Simulation summary

When CaTaO2N (Pmc21, No. 26) (geometry optimized with r2SCAN) is calculated with DD-RSH-CAM with spin-orbit coupling, the calculated direct gap Eg^dir is 3.14 eV. Measurements on CaTaO2N (perovskite, Pnma) find a band gap of 2.4 eV.

When Cs2HgSe2 (Pbam, No. 55) is calculated with HSEsol, the calculated direct gap Eg^dir is 2.84 eV. Measurements on it find an optical gap of 3.0 eV (at an unstated temperature, by diffuse reflectance, on a powder).